Q: What does GFN1-xTB (tight binding) give for BP in Fmm2?
A: The volume per atom is 16.1 A^3/atom.
In the lab, BP (F-43m) shows a volume of 11.68 Å³/atom (diffraction).